Computed values

NaSrSb (F$\bar{4}$3m, no. 216) was studied in r2SCAN+rVV10, where its average volume per atom equals 36.6 Å3/atom. BaZnGaO (P4/nmm, no. 129) was studied in r2SCAN, where its average volume per atom equals 19.5 Å3/atom. Ta2CSeS (P321) was studied in r2SCAN+rVV10, where its average volume per atom equals 17.0 Å3/atom. Within r2SCAN+rVV10, tin disulfide (Pnma, no. 62) is found to have an average volume per atom of 22.7 Å3/atom. (NH$_{4}$)$_{6}$Rb$_{3}$Mg$_{7}$Ru$_{2}$F$_{27}$ (R$\bar{3}$, no. 148) was studied in HSE06, where its average volume per atom equals 9.0 Å3/atom. Within r2SCAN, Ag$_{2}$Si$_{2}$O$_{5}$ (Pbcm, no. 57) is found to have an average volume per atom of 15.1 Å3/atom. Measurements on TaC (Fm-3m) find a volume of 11.04 Å³/atom (diffraction). Within r2SCAN, tantalum carbide (P6$_{3}$/mmc, no. 194) is found to have an average volume per atom of 11.3 Å3/atom. Ti$_{2}$TcAl (P4/mmm, no. 123) was studied in r2SCAN, where its average volume per atom equals 15.5 Å3/atom. Within r2SCAN, scandium monogermanide (P6$_{3}$/mmc, no. 194) is found to have an average volume per atom of 21.0 Å3/atom. Sr$_{2}$SnSe$_{3}$ (C2/c, no. 15) was studied in r2SCAN, where its average volume per atom equals 29.9 Å3/atom. Within r2SCAN+D4, Ti$_{2}$Nb$_{4}$N$_{3}$Cl$_{4}$F$_{2}$ (C2/m, no. 12) is found to have an average volume per atom of 15.7 Å3/atom. Within r2SCAN+rVV10, Li12HgCd5S12 (Cmm2) is found to have an average volume per atom of 19.2 Å3/atom. Within HSEsol, LaCd$_{12}$Zn$_{3}$NTe$_{15}$ (R3m, no. 160) is found to have an average volume per atom of 31.8 Å3/atom. Within r2SCAN, Sn3GeO8 (Cmmm) is found to have an average volume per atom of 11.4 Å3/atom. Within HSE06, LiGeSi$_{7}$ (P$\bar{4}$3m, no. 215) is found to have an average volume per atom of 18.7 Å3/atom. Within r2SCAN+rVV10, LiBiO$_{2}$(OH)$_{2}$ (P2$_{1}$/c, no. 14) is found to have an average volume per atom of 9.7 Å3/atom.